cubic ordered Sn0.75Si0.25C (P-43m, no. 215), biaxial ε_∥ = +0.5%, (001) plane | RPBE | volume 15.3 Å³/atom
CdCl2 (R-3m) | DFT-LDA | volume 23.0 Å³/atom [expt.: volume 24.94 Å³/atom (diffraction)]
orthorhombic Ag2Cu2Al intermetallic (Immm, no. 71), biaxial ε_∥ = -2.4%, (100) plane | r2SCAN meta-GGA | volume 14.2 Å³/atom
trigonal AlIn7P3Sb5 (P3m1, no. 156) | vdW-DF2 | volume 35.3 Å³/atom
PbZnTe2 (P-6m2), at 1 GPa | PBE+D3(BJ) | volume 34.5 Å³/atom
Hf2Zr2TiN5 (R-3m), +0.5% biaxial strain in the (0001) plane | DFT (PBEsol) | volume 11.2 Å³/atom
LaIn3 (Pm-3m) | PW91 | volume 27.6 Å³/atom
rhombohedral Ag (R-3m, no. 166) | SCC-DFTB (tight binding) | volume 19.3 Å³/atom [expt.: Ag (Fm-3m): volume 17.05 Å³/atom (293 K, diffraction)]
rhombohedral zinc indium aluminum oxide (Zn3InAlO6) (R3m, no. 160), biaxial ε_∥ = -2%, (0001) plane | PET-OMAD-S (machine-learned potential) | volume 11.2 Å³/atom
tetragonal ZrTa2 intermetallic (I4/mmm, no. 139), ε_[001] = +1.5%, uniaxial | EAM (force field) | volume 19.5 Å³/atom
trigonal Se, under 4.5 GPa pressure | PET-MAD-S 1.6+D3(BJ) (machine-learned potential) | volume 22.8 Å³/atom [expt.: Se (P3121) at ambient pressure: volume 27.26 Å³/atom (diffraction)]
hexagonal AlB7As8 (P-6m2, no. 187) | PBE+D3(BJ) | volume 18.3 Å³/atom